DFT results

AlGaIn3P5 (R3m) was studied in vdW-DF3-opt2, where its average volume per atom equals 23.7 Å³/atom.

Within MACE-MPA-0 (machine-learned potential), TaNb6Au (Pm-3) is found to have an average volume per atom of 18.2 Å³/atom.

zincblende ZnS (F-43m) (+2.25% shear strain between [110] and [001]) was studied in r²SCAN, where its mean NN distance equals 2.327 Å, its shortest center-to-vertex distance in the S coordination polyhedron equals 2.327 Å and its distance from S to its farthest first-shell neighbor equals 2.341 Å.

Zn2AuLaGe (Imm2) was studied in r²SCAN, where its lattice parameter along the a axis equals 4.286 Å, its b equals 4.344 Å, its lattice parameter c equals 10.70 Å, its ρ equals 8.988 g/cc and its mean NN distance equals 2.667 Å.

Within PET-OMat-S (machine-learned potential), BeCaBaSb2 (Cmc21) (+1.6% biaxial strain in the (100) plane, other dimensions held) is found to have a strain-induced change in total energy of 3.715 meV atom⁻¹ and an average in-plane stress (tensile positive) of 1.200 GPa.

AgGaGeO4 (I-4) was studied in MACE-MPA-0 (machine-learned potential), where its formation energy per atom equals -1.54 eV/atom.

Within SevenNet-l3i5 (machine-learned potential), Ag3InAl6 (P-3m1) (remark: doubtful: it relaxed to a cell whose proportions differ from the given one's by over 8%) is found to have an average volume per atom of 18.0 Å³/atom.

Cu2Rb2SeTe (P-6m2) was studied in PET-MAD-S 1.6 (machine-learned potential) (remark: without LO-TO splitting), where its highest optical phonon frequency at Γ equals 207 cm^-1.

Within GGA-PBEsol, FeSbAs (Pmn21) is found to have an average volume per atom of 17.0 Å³/atom.

Within DFT-LDA, IrV (Pm-3m) is found to have a total magnetic moment per atom of 0.49 Bohr magnetons per atom.

Within GGA-PBEsol, CrB-type NbB (Cmcm) (+4.5% biaxial strain in the (010) plane) is found to have a lowest zone-centre optic mode frequency (negative when imaginary) of 189.4 cm^-1.

TiBaS3 (C2/m) (on the lattice of BaHfS3) was studied in HSEsol, where its calculated VBM–CBM gap equals 0.78 eV. Experiment gives unstrained TiBaS3 (quasi-1D hexagonal, P63cm) a band gap of 0.28 eV (optical absorption).

Within DFT-LDA, CuAuF6 (R-3) (remark: doubtful: it relaxed to a cell whose proportions differ from the given one's by over 8%) is found to have a lowest zone-centre optic mode frequency (negative when imaginary) of 66.32 cm^-1.

Within GGA-PBEsol, SbB4P3As2 (R3m) (at 6 GPa) is found to have an average volume per atom of 14.0 Å³/atom.

Ru4Sr2Ge2AsP (Amm2) (-1% biaxial strain in the (100) plane) was studied in r²SCAN, where its lowest zone-centre optic mode frequency (negative when imaginary) equals 110.8 cm^-1.

Within GGA-PBEsol, MnTiBaP2O (Pmmm) is found to have a lowest zone-centre optic mode frequency (negative when imaginary) of -149.1 cm^-1.